crystal	symmetry	system	method	remark	result	lab value
zinc blende tin monocarbide	-	-	DFT-r2SCAN	-	average volume per atom 16.1 Å³ per atom	-
ordered W$_{0.75}$Mo$_{0.25}$O$_3$	I4mm	P = 6 GPa	PET-MAD-S 1.6 (machine-learned potential)	-	average volume per atom 13.4 Å³ per atom	-
Ba$_2$SrSO$_6$	Fm$\bar{3}$m	-	DFT-PBEsol	-	formation energy -2.33 eV/atom	-
4H-germanium	P6$_3$/mmc	(0001) plane strained biaxially by +2.25%	PBE+rVV10L	-	calculated bandgap energy 0.00 eV	-
YSc$_2$N$_3$	I4/mmm	(001) plane strained biaxially by +2.4%	DFT-PBEsol	without LO-TO splitting	highest Γ-point phonon frequency 597 cm⁻¹	-
ordered Cd$_{0.75}$Mg$_{0.25}$	R$\bar{3}$m	-	MACE-MPA-0 (machine-learned potential)	-	average volume per atom 22.7 Å³ per atom	Cd0.75Mg0.25 (P63/mmc): volume 21.22 Å³/atom (diffraction)
CaBe2CS	P3m1	+3.6% biaxial strain in the (0001) plane	DFT-PBE	without LO-TO splitting	highest Γ-point phonon frequency 848 cm⁻¹	-
CdRhGe3	I4mm	-	PBE+SOC	-	calculated bandgap energy 0.00 eV	-